Computed values

CuAlS2 (F-43m, cubic) / HSE06 / calculated minimum direct band gap 0.41 eV; vs measured: CuAlS2 (chalcopyrite, I-42d): band gap = 3.49 eV
Sr2Sb2O2Se3 (C2/m, monoclinic) / HSE06 / calculated minimum direct band gap 1.24 eV; vs measured: Sr2Sb2O2Se3 (P21/c): optical gap = 1.72 eV (at an unstated temperature, by diffuse reflectance, on a powder)
MgZn2As2 (P-3m1, trigonal) / HSE06 / calculated minimum direct band gap 1.57 eV
KLiTe (P4/nmm, tetragonal) / PBE / calculated minimum direct band gap 2.42 eV
KAu5S4 (I4/m, tetragonal) / HSE06 / calculated minimum direct band gap 1.80 eV / volumetric mass density 6.57 g/cm^3 / E_compound − E_competing phases 63 meV atom⁻¹
TlTaO4 (Pnc2) / HSE06 / calculated minimum direct band gap 3.35 eV / volumetric mass density 9.79 g/cm^3 / E_compound − E_competing phases 32 meV atom⁻¹
CsY2AsS2 (P-3m1, trigonal) / HSE06 / calculated minimum direct band gap 2.26 eV
Li4Cu2Se3 (P-3m1, trigonal) / r²SCANh / calculated minimum direct band gap 2.08 eV / volumetric mass density 4.31 g/cm^3 / E_compound − E_competing phases 16 meV atom⁻¹
Tl4TeO5 (P-1) / HSE06 / calculated minimum direct band gap 2.49 eV
KYTiS4 (Pmma, orthorhombic) / r²SCAN+rVV10 / calculated minimum direct band gap 1.01 eV
CsSrBi (P4/nmm, tetragonal) / HSE06 / calculated minimum direct band gap 1.40 eV
Rb2LiScF6 (Fm-3m) / r²SCAN0 / calculated minimum direct band gap 10.77 eV / volumetric mass density 3.95 g/cm^3 / E_compound − E_competing phases -4 meV atom⁻¹
Cs2PtC2 (P-3m1, trigonal) / PBE / calculated minimum direct band gap 1.28 eV
NaLiCu2Te2 (P4mm, tetragonal) / HSE06 / calculated minimum direct band gap 1.87 eV / volumetric mass density 5.29 g/cm^3 / E_compound − E_competing phases 22 meV atom⁻¹
Pb2SiO3Cl2 (I4/m, tetragonal) / HSE06 / calculated minimum direct band gap 4.31 eV / calculated Eg^SOC 3.80 eV
MnFeVO4 (P4122) / r²SCAN+U / calculated minimum direct band gap 1.06 eV
Ag2InAlSe4 (I-4, tetragonal) / HSE06 / calculated minimum direct band gap 1.61 eV
NaBaCdAs2 (Pmmm, orthorhombic) / HSE06 / calculated minimum direct band gap 0.33 eV / volumetric mass density 5.24 g/cm^3 / E_compound − E_competing phases 74 meV atom⁻¹
Cs2KAlAs2 (Pccm, orthorhombic) / HSE06 / calculated minimum direct band gap 1.53 eV
AuVCl6 (P-1, triclinic) / HSE06 / calculated minimum direct band gap 0.94 eV
NiFeF5 (P-1, triclinic) / HSE06 / calculated minimum direct band gap 4.67 eV
LiBF4 (P4/n, tetragonal) / r²SCAN+rVV10 / calculated minimum direct band gap 8.76 eV
Rb2ScSe2F (P-3m1) / HSE06 / calculated minimum direct band gap 3.15 eV
MgZn3Te4 (P-4m2, tetragonal) / HSE06 / calculated minimum direct band gap 2.38 eV; vs measured: MgZn3Te4 (alloy, F-43m): band gap = 2.4 eV (UV-vis-NIR transmittance)